Computed values

| crystal | space group | system | functional | remark | result | experimental value |
|---|---|---|---|---|---|---|
| InAl2PAs2 | I-4m2 | - | GFN1-xTB (tight binding) | - | lowest q = 0 optical phonon frequency ν_opt (minus sign if imaginary) 25.58 cm-1 | - |
| β-Sn | I4_1/amd | -1.6% biaxial strain parallel to (001) | PBEsol | - | strain perpendicular to the (001) plane 0.922 % | - |
| ordered Ga0.5Sc0.5N | R3m | - | PBEsol | without LO-TO splitting | highest Γ-point phonon frequency 639 cm-1 | - |
| GaAlN2 | R-3m | -0.8% uniaxial strain along [0001] | PET-MAD-S 1.6 (machine-learned potential) | - | E_strained − E_unstrained 1.070 meV per atom; uniaxial stress (tension positive) -4.831 GPa | - |
| Al3PSb2 | P3m1 | - | TPSS | - | V/N 26.6 Å³/atom | - |
| Hf2ZrTiN4 | I4/mmm | - | PET-OMat-S (machine-learned potential) | - | elastic modulus C44 107.9 GPa; Poisson's ratio (Voigt–Reuss–Hill average) 0.271; polycrystalline longitudinal elastic wave velocity v_l 6.553 km/s; S-wave velocity of the polycrystalline material 3.674 km/s; Θ_D (elastic) 541.8 K | - |
| LaPbTe2 | P4/mmm | - | LDA | - | density of states within about 0.4 eV of the Fermi energy 0.541 states/eV per atom; formation energy referenced to the Fm-3m phases of LaTe and PbTe 50.18 meV per atom | - |
| MgGeN2 | R3m | +0.75% biaxial strain parallel to (0001) | optB88-vdW | - | E_strained − E_unstrained 1.368 meV per atom; half-trace of the in-plane stress tensor (compression negative) 2.124 GPa | - |
| In3Sn | I4/mmm | - | PBEsol | doubtful: the cell and its end members may not have kept one structure | ΔE_mix vs. I4/mmm In and I4/mmm Sn 6.048 meV per atom | - |
| NaCl-type ScSb | - | -0.5% biaxial strain parallel to (110) | PBEsol | - | V/N 24.3 Å³/atom | unstrained ScSb (Fm-3m): volume 25.05 Å³/atom (diffraction) |
| ScCuSn | F-43m | - | PET-OMAD-S (machine-learned potential) | without LO-TO splitting | highest Γ-point phonon frequency 231 cm-1 | - |
| BaAlGeH | P3m1 | - | PET-OMAD-S (machine-learned potential) | - | K_0 47 GPa | - |
| ordered Sn0.25Si0.75 | P3m1 | biaxially strained by +2% in the (0001) plane, cell otherwise fixed | r2SCAN | - | theoretical minimum direct band gap 0.161 eV | - |
| rocksalt BaS | - | - | GW (G₀W₀@LDA) | - | theoretical bandgap energy 3.55 eV | band gap 3.8 eV (rock salt) |
| WMoSi | R3m | - | r2SCAN | - | in-plane ρλ product 5.861 10⁻¹⁶ Ω m²; ρ × λ parallel to the c axis 5.617 10⁻¹⁶ Ω m² | - |
| cubic Mg2Si | - | uniaxial strain ∥ [001]: +3% | PBEsol | - | V/N 21.5 Å³/atom | unstrained Mg2Si (Fm-3m): volume 21.22 Å³/atom (diffraction) |